Computed values

At the DFT (LDA) level, the (001) face of WMoC in No. 14 (6.0 Å thick) shows a DOS within ~0.2 eV of EF of 0.724 states/eV per atom.
According to RPBE, substitutional Cl on the S site in MoSSe in No. 160 (25% Cl-doped, at a (0001) biaxial strain of -3% (ordered structure's axes)) has a calculated max. energy gap near EF of 0.859 eV and a calculated energy of the lowest unoccupied state relative to the highest occupied state of 0.000 eV. Experimentally, MoSSe (P3m1) has an optical gap of 1.68 eV (film, 1 layer, photoluminescence).
At the PBEsol+D3(BJ) level, Mg2Cd2S2TeSe in Cmm2 (remark: doubtful: it includes the strain energy of another functional's geometry) shows an energy of mixing ΔE_mix (reference states: MgCdSSe and MgCdSTe, both in space group Pmm2) of 5.588 meV atom⁻¹.
At the DFT-PBEsol level, TlGaSeS in No. 69 shows a mass per unit volume of 6.625 g/cm3, a mean nearest-neighbor separation of 2.550 Å, a lattice parameter a of 6.289 Å, a lattice parameter b of 10.94 Å and a c-axis length of 11.22 Å.